Calculated properties

Calculations on CsRb5Cl2Br4 [C2/m] with DFT-r2SCAN yield a computed energy gap of 4.9 eV.

Calculations on Zr2NbSb [Ama2] with optB88-vdW yield a computed energy gap of 0.0 eV.

Calculations on ScCuSe2 [C2/m] with DFT-PBEsol yield a computed energy gap of 0.5 eV.

Calculations on Li3NbO4 [I4/mmm] (under an applied pressure of 3 GPa) with HISS+SOC yield a computed energy gap of 3.3 eV.

With GW (G0W0 from HSE06), we obtain for β-TeO3 (+0.8% strain applied along the [0001] axis) a computed energy gap of 3.8 eV. Experimentally, unstrained TeO3 (R-3c) has an optical gap of 3.1 eV (at an unstated temperature, by diffuse reflectance).

With PBEsol+SOC, we obtain for Au2ZnSiTe4 [I-42m] a computed energy gap of 0.0 eV.

With DFT-HSE06, we obtain for Mg2CdHgS2Se2 [Pmm2] ((010) biaxial strain, ε = +1.5%) a computed energy gap of 2.0 eV.

With DFT-r2SCAN, we obtain for Ca2ThS4 [Cmmm] (ε = -4.5% along [001], all other strain components zero) a computed energy gap of 2.6 eV.